Simulation summary

[DFT-LDA] CdClCs2I3 (Immm): computed smallest direct gap = 1.888 eV
[HSE06 hybrid DFT] Na2SrSe2 (sodium strontium selenide) (P-3m1), ε_biax = +1% in the (11-20) plane: computed smallest direct gap = 3.262 eV, hole mass (harmonic mean over directions) = 0.712 m_e, energy relative to the unstrained cell = 0.865 meV/atom, mean in-plane stress, positive in tension = 0.612 GPa
[r2SCAN0] B2CaF8 (P-3m1): computed smallest direct gap = 11.60 eV
[HSE06 hybrid DFT] GeHf3O8 (I-42m): computed smallest direct gap = 6.571 eV, shear modulus (Hill average) = 49.54 GPa, Young's modulus (Hill average) = 138.6 GPa, elastic constant C11 = 395.5 GPa, elastic constant C12 = 225.7 GPa, elastic constant C13 = 121.2 GPa
[HSE06 hybrid DFT] As2Ge2Mg2PSb (P1): computed smallest direct gap = 1.362 eV
[DFT-LDA] CAsF5N2OTe2 (P21/c): computed smallest direct gap = 1.640 eV
[r2SCAN+rVV10] CaFO (C2/m), ε_biax = +2.4% in the (001) plane: computed smallest direct gap = 4.610 eV
[HSE06+D3] Ga5H9 (gallium hydride) (I4mm), under an applied pressure of 2 GPa: computed smallest direct gap = 3.022 eV, median energy of the optical transitions = 5.963 eV
[Hartree-Fock] ilmenite-type ZnSiO3 (R-3), +3.6% uniaxial strain along [0001], other dimensions held: computed smallest direct gap = 14.99 eV
[GW (G0W0@PBEsol)] Ga2TeSe (P63mc): computed smallest direct gap = 1.053 eV [measured: GaTe0.5Se0.5 (alloy, monoclinic, C2/m): band gap = 1.8 eV (nanostructure, photoluminescence)]
[GLLB-SC] GaAl6NAs6 (Cm), +2.4% uniaxial strain along [100], other dimensions held: computed smallest direct gap = 1.122 eV
[rVV10] C16H10HgN4S4 (C2), -2.4% biaxial strain in the (001) plane: computed smallest direct gap = 2.007 eV
[rev-vdW-DF2] AsSe3Tl3 (R3m), [1-100] axis strained uniaxially by +0.75%: computed smallest direct gap = 0.513 eV [measured: unstrained AsSe3Tl3 (R3m): band gap = 1.3 eV]
[HSE06 hybrid DFT] CaCu2SSiTe3 (Pc): computed smallest direct gap = 2.337 eV, median energy of the optical transitions = 5.049 eV
[HSE06+D3(BJ)] BaBi4O6Br2 (I4/mmm) (remark: doubtful): computed smallest direct gap = 1.007 eV
[HSE06+D3(BJ)] C6N6S3 (P21): computed smallest direct gap = 2.320 eV
[GW (G0W0@HSE06)] InAlO3 (indium aluminum oxide) (R3c), ε_biax = -2% in the (10-10) plane: computed smallest direct gap = 4.868 eV
[HLE17] C2F6Se (P21/m), at 3 GPa: computed smallest direct gap = 3.256 eV
[HSE03] S2Se4TiZr2 (P3m1): computed smallest direct gap = 0.689 eV
[DFT (PBEsol)] Ba4AgAuO6 (barium silver gold oxide) (Cmcm), under an applied pressure of 5 GPa: computed smallest direct gap = 1.887 eV
[PBEsol+D3] CSe2 (P42/mnm) (remark: doubtful: it relaxed to a cell whose proportions differ from the given one's by over 8%): computed smallest direct gap = 2.102 eV
[HSE06+D3] Ga2Te5 (gallium telluride) (Cmc21), [100] axis strained uniaxially by +1.6%: computed smallest direct gap = 1.404 eV [measured: Ga2Te5 (I4/m): smallest direct gap = 1.36 eV (film, optical absorption corrected for scattering)]
[DD-r2SCANH] Cd2GeTe4 (I-42m): computed smallest direct gap = 1.974 eV
[PBEsol+D3] MgZnO2 (Cm), -0.8% biaxial strain in the (001) plane: computed smallest direct gap = 1.912 eV [measured: MgZnO2 (alloy, P63mc): band gap = 4.5 eV (film)]
[HSE06+D3(BJ)] C10H6Cl2N2O4 (P-1), +2% biaxial strain in the (001) plane (remark: doubtful: the cell isn't fully relaxed): computed smallest direct gap = 2.470 eV, energy relative to the unstrained cell = 0.561 meV/atom, mean in-plane stress, positive in tension = 0.348 GPa
[HSE06+D3(BJ)] Ag2SnCl6 (silver tin chloride) (R-3), ε_biax = -3% in the (0001) plane: computed smallest direct gap = 3.274 eV
[N12-SX] In2Ga2SSe3 (Pm), -2.4% biaxial strain in the (001) plane: computed smallest direct gap = 2.157 eV
[HSEsol] TeO3 (P-421c), at 2 GPa: computed smallest direct gap = 1.853 eV
[mBEEF] Ge5Si3 (R3m): computed smallest direct gap = 1.002 eV
[DD-r2SCANH] C22F14 (C2/m), under an applied pressure of 8 GPa: computed smallest direct gap = 3.715 eV [measured: C22F14 (P21/c): optical gap = 1.78 eV (film, spectroscopic ellipsometry)]
[r2SCAN meta-GGA] Al2BiIn8P8Sb (Pm): computed smallest direct gap = 0.238 eV
[revM06] chalcopyrite As2CdSi, ε_biax = -0.75% in the (100) plane: computed smallest direct gap = 2.843 eV [measured: unstrained As2CdSi (chalcopyrite, I-42d): band gap = 1.6 eV (298 K)]